Computed values

At the PBE level, Ru₂CrLi [Fm3̄m, No. 225] shows a density of states within about 0.2 eV of the Fermi level of 0.823 states/eV per atom, a mean Fermi velocity of 3.443 10⁵ m/s, a shear modulus (Hill average) of 74.63 GPa, a Young's modulus (Hill average) of 200.2 GPa, an elastic constant C11 of 301.3 GPa and an elastic constant C12 of 165.3 GPa. According to r2SCAN, metallic silver (Ag) has a density of states within about 0.2 eV of the Fermi level of 0.258 states/eV per atom, a mean Fermi velocity of 14.70 10⁵ m/s, a shear modulus (Hill average) of 29.38 GPa, a Young's modulus (Hill average) of 80.51 GPa, an elastic constant C11 of 124.2 GPa and an elastic constant C12 of 93.18 GPa. Experiment gives Ag (Fm-3m) a shear modulus of 30 GPa (bulk), a Young's modulus of 75.8 GPa (298 K), a C11 of 122.2 GPa (fcc, single crystal, 298 K) and a C12 of 93 GPa (cubic, single crystal, 298 K, adiabatic). According to r2SCAN+rVV10, WReS₂Se₂ [P3m1, No. 156] has a density of states within about 0.2 eV of the Fermi level of 0.594 states/eV per atom. At the PBEsol level, NiCo₃Si₂ [Amm2, No. 38] shows a density of states within about 0.2 eV of the Fermi level of 0.870 states/eV per atom, a spin polarisation near the Fermi level of -26.66 % and a largest spin moment on one atom of 0.685 μB. According to PBE, cubic NbSrO₃ (uniaxial strain ∥ [110]: -0.5%) (remark: doubtful) has a density of states within about 0.2 eV of the Fermi level of 0.251 states/eV per atom. At the WC level, In₂ZnCoLi₄ [R3m, No. 160] (biaxial ε_∥ = +0.8%, (101̄0) plane) shows a density of states within about 0.2 eV of the Fermi level of 0.462 states/eV per atom, an energy relative to the unstrained cell of 0.797 meV/atom and a mean in-plane stress, positive in tension of 0.906 GPa. At the PBEsol level, FeNi [P4/nmm, No. 129] shows a density of states within about 0.2 eV of the Fermi level of 0.919 states/eV per atom, a mean Fermi velocity of 3.025 10⁵ m/s, a spin polarisation near the Fermi level of -40.55 % and a largest spin moment on one atom of 2.507 μB. In the lab, FeNi (alloy, Fm-3m) shows an ordered moment of 2.6 μB (for Fe, neutron diffuse scattering). At the r2SCAN level, Cu₂Au [I4/mmm, No. 139] shows a density of states within about 0.2 eV of the Fermi level of 0.284 states/eV per atom and a mean Fermi velocity of 10.90 10⁵ m/s. At the revPBE level, GaAuSe₂ [P3m1, No. 156] shows a density of states within about 0.2 eV of the Fermi level of 0.353 states/eV per atom and a mean Fermi velocity of 2.579 10⁵ m/s. According to WC, As₂GaAlN₄ [P3m1, No. 156] (in the unit cell of In₂GaAlN₄) has a density of states within about 0.2 eV of the Fermi level of 0.258 states/eV per atom. At the LDA level, osmium (Os) [P6₃/mmc, No. 194] (biaxial ε_∥ = +3%, (112̄0) plane) shows a density of states within about 0.2 eV of the Fermi level of 0.635 states/eV per atom, a mean Fermi velocity of 7.600 10⁵ m/s, an energy relative to the unstrained cell of 69.63 meV/atom and a mean in-plane stress, positive in tension of 25.53 GPa. According to LDA, FeAlNAs [P3m1] (remark: not the ground state) has a density of states within about 0.2 eV of the Fermi level of 0.887 states/eV per atom, a mean Fermi velocity of 2.824 10⁵ m/s, a spin polarisation near the Fermi level of -46.38 % and a largest spin moment on one atom of 2.824 μB. According to RPBE, Al₄WTi [Amm2, No. 38] (uniaxial strain ∥ [001]: +1%) has a density of states within about 0.2 eV of the Fermi level of 0.609 states/eV per atom. At the r2SCAN level, TaCrS₄ [P6̄m2, No. 187] shows a density of states within about 0.2 eV of the Fermi level of 0.398 states/eV per atom. According to LDA, Sn₂Ni₃Sb₂ [C2/m, No. 12] (uniaxial strain ∥ [001]: +1.5%) has a density of states within about 0.2 eV of the Fermi level of 0.404 states/eV per atom, an energy relative to the unstrained cell of 1.397 meV/atom and a uniaxial stress, positive in tension of 1.667 GPa. According to optB88-vdW, a 2D slab of FeNiPBr (uniaxial ΔL/L_0 = +0.8% along the in-plane direction orthogonal to a shortest lattice vector) has a density of states within about 0.2 eV of the Fermi level of 0.629 states/eV per atom.